DFT results

Task: estimate the DFT (PBE) result for Tl<sub>3</sub>SbS<sub>4</sub> (I-43m).
Answer: V/N 31 Å3/atom
In experiments on Tl3SbS4 (P1), the volume is 27.74 Å³/atom (diffraction).

Q: What does PBE+D3(BJ) give for the Ga<sub>2</sub>AlAsSb<sub>2</sub>(010) surface (Imm2) (film thickness 4.3 Å)?
A: The ionization energy is 4.9 eV.

Q: What does DFT (PBEsol) give for Ga<sub>3</sub>Al<sub>3</sub>As<sub>5</sub>N (P31m)?
A: The theoretical density is 4.668 g/cm^3, the average nearest-neighbor distance is 2.222 Å, the a-axis lattice constant is 6.653 Å, the unit-cell parameter c is 6.299 Å, the mean separation ⟨d⟩ between nitrogen and its 4 closest neighbors is 1.961 Å and the mean separation ⟨d⟩ between arsenic and its 4 closest neighbors is 2.452 Å.

Task: estimate the vdW-DF result for ordered Cs<sub>0.25</sub>K<sub>0.25</sub>Rb<sub>0.5</sub>I<sub>0.5</sub>Br<sub>0.5</sub> (I-4m2).
Answer: V/N 48 Å3/atom

Task: estimate the r2SCAN meta-GGA result for ScBiO<sub>3</sub> (R3c).
Answer: a-axis lattice constant 5.759 Å and unit-cell parameter c 14.42 Å

Q: What does r2SCAN meta-GGA give for a Zn<sub>Al</sub> center in ordered In<sub>0.5</sub>Al<sub>0.5</sub>As (P-3m1) (substituted fraction x = 1/9) (remark: doubtful)?
A: The N(E) within ~0.4 eV of E<sub>F</sub> is 0.356 states/eV per atom.

Q: What does PW91 give for an As<sub>Se</sub> center in a sheet of VSe<sub>2</sub> (dopant: As, 12.5%) (remark: doubtful)?
A: The work function is 5.3 eV.

Task: estimate the PET-OMat-S (machine-learned potential) result for ScNbSi2 (Pmn21).
Answer: compression modulus 135 GPa

Task: estimate the PBE+D3(BJ) result for a free-standing 2D crystal of NiClBr (R3m) (2 layers thick) (remark: doubtful).
Answer: average spacing between adjacent layers 5.878 Å

Task: estimate the DFT (PBE) result for a Mn<sub>Ir</sub> center (next to 4 Co and 8 Ir) in CoIr (P4/nmm) (dopant: Mn, 6.25%).
Answer: N(E) within ~0.4 eV of E<sub>F</sub> 1.195 states/eV per atom, degree of spin polarisation around E<sub>F</sub> -31.63 %, net spin magnetization integrated over the cell 30.31 Bohr magnetons and largest atomic spin magnetic moment 3.145 Bohr magnetons

Q: What does PBE+D3(BJ) give for SnMoS<sub>4</sub> (Cm)?
A: The V/N is 20 Å3/atom.

Task: estimate the DFT (PBEsol) result for the BaCdPF(100) surface (P4/nmm) (film thickness 8.7 Å) (remark: doubtful: it includes the strain energy of another functional's geometry).
Answer: surface energy γ 0.7 J/m^2

Q: What does r2SCAN meta-GGA give for GdRuPdSi<sub>2</sub> (I-4m2)?
A: The N(E) within ~0.4 eV of E<sub>F</sub> is 0.433 states/eV per atom, the degree of spin polarisation around E<sub>F</sub> is 0.92 % and the largest atomic spin magnetic moment is 7.102 Bohr magnetons.

Q: What does r2SCAN+D4 give for a neutral V<sub>Cd</sub> center in CdZn<sub>2</sub>Te<sub>3</sub> (P3m1) (periodic cell with 24 atoms) (remark: doubtful: the moment doesn't fit the electron count, so bands are partly filled on this k-mesh)?
A: The net spin magnetization integrated over the cell is 0.778 Bohr magnetons and the largest atomic spin magnetic moment is 0.072 Bohr magnetons.

Task: estimate the r2SCAN meta-GGA result for the (010) surface of InGaS3 (Cm) (7.7 Å film).
Answer: conduction band minimum below the vacuum level 4.3 eV

Q: What does DFT (PBE) give for the (0001) surface of hexagonal WSi2 (P6222) (13.3 Å film)?
A: The average nearest-neighbor distance is 2.512 Å, the extent of the slab's atomic coordinates along the surface normal is 11.21 Å and the minimum nearest-neighbour distance is 2.436 Å.

Q: What does r2SCAN meta-GGA give for an I<sub>Te</sub> center (next to 1 Hf and 2 Zr) in a sheet of HfZrNbTe<sub>6</sub> (substituted fraction x = 1/18) (remark: doubtful: it includes the strain energy of another functional's geometry)?
A: The substitutional energy is -0.2 eV.

Task: estimate the DFT (PBE) result for anti-rutile Ti<sub>2</sub>N.
Answer: N(E) within ~0.4 eV of E<sub>F</sub> 0.526 states/eV per atom

Q: What does DFT-LDA give for Hf<sub>2</sub>CSn MAX phase (P6<sub>3</sub>/mmc) (remark: doubtful)?
A: The N(E) within ~0.4 eV of E<sub>F</sub> is 0.309 states/eV per atom.

Q: What does DFT (PBE) give for a N<sub>C</sub> center (site 4 of 6) in TiSiC<sub>2</sub> (P3m1) (substituted fraction x = 1/18)?
A: The net spin magnetization integrated over the cell is 0.998 Bohr magnetons and the largest atomic spin magnetic moment is 0.113 Bohr magnetons.

Q: What does DFT-LDA give for a (110)-oriented film of ZrSiO<sub>4</sub> (ca. 9 Å thick)?
A: The ionization energy is 8.1 eV.

Q: What does revPBE give for Sn2CGe (R3m)?
A: The computed band gap E<sub>g</sub> is 0.0 eV.

Q: What does DFT (PBE) give for the (010) surface of HfTiSi2 (Pmc21) (5.1 Å film)?
A: The work function is 4.1 eV.

Q: What does DFT-LDA give for the ZrOS(001) surface (P2<sub>1</sub>3) (film thickness 8.5 Å)?
A: The ionization energy is 5.0 eV.

Task: estimate the PBE+D3(BJ) result for the rock-salt CaO(110) surface (film thickness 3.4 Å).
Answer: conduction band minimum below the vacuum level 1.5 eV
In experiments on CaO (Fm-3m), the electron affinity is 0.8 eV (approximate).

Task: estimate the MACE-MPA-0+D3(BJ) (machine-learned potential) result for a neutral V<sub>Zr</sub> center (6-fold site) in Zr<sub>3</sub>Ge<sub>3</sub>N<sub>8</sub> (R-3m) (28-atom cell, chemical potentials of the pure elements).
Answer: energy of formation 7.7 eV

Q: What does DFT (PBEsol) give for a neutral O<sub>i</sub> center in ordered Sc<sub>0.5</sub>Al<sub>0.5</sub>N (P3m1) (periodic cell with 36 atoms)?
A: The maximum host-atom displacement is 0.634 Å.

Task: estimate the DFT-LDA result for the BaCoNiAs<sub>2</sub>(100) surface (I-4m2) (film thickness 4.0 Å).
Answer: N(E) within ~0.2 eV of E<sub>F</sub> 0.844 states/eV per atom, degree of spin polarisation around E<sub>F</sub> -29.38 % and largest atomic spin magnetic moment 0.443 Bohr magnetons

Q: What does DFT (PBEsol) give for a (110)-oriented film of CrCo (approximately 9 Å thick, {100} in cubic notation, with tungsten replacing the outermost chromium)?
A: The work function is 4.7 eV.

Q: What does DFT (PBEsol) give for ordered Na<sub>2</sub>MgSe<sub>0.5</sub>S<sub>1.5</sub> (Fmm2)?
A: The V/N is 25 Å3/atom.

Q: What does r2SCAN meta-GGA give for the ordered Cd<sub>0.2</sub>Hg<sub>0.8</sub>S(100) surface (Imm2) (film thickness 4.2 Å)?
A: The computed E<sub>g</sub> (direct) is 1.638 eV.

Task: estimate the AM05 result for the rock-salt MgS(001) surface (Fm-3m) (film thickness 15.5 Å).
Answer: surface energy γ 0.5 J/m^2